First-principles data

compound  space group  case  functional  remark  net spin moment [Bohr magnetons per atom]  experiment
Mn$_5$Fe  Cmmm  -  DFT-HSE06  -  3.97  -
Gd$_6$CoTe$_2$  P-62m  under uniaxial strain of -2% in the [0001] direction  DFT-HSE06  doubtful  5.15  -
Pd4Co3Sn2  C2/m  -  DFT-PBEsol  -  0.55  -
CoFe$_2$Si  Fm-3m  -  OFR2  -  1.22  saturation moment per atom = 1.3 μB (polycrystal, 1.8 K, SQUID saturation magnetization)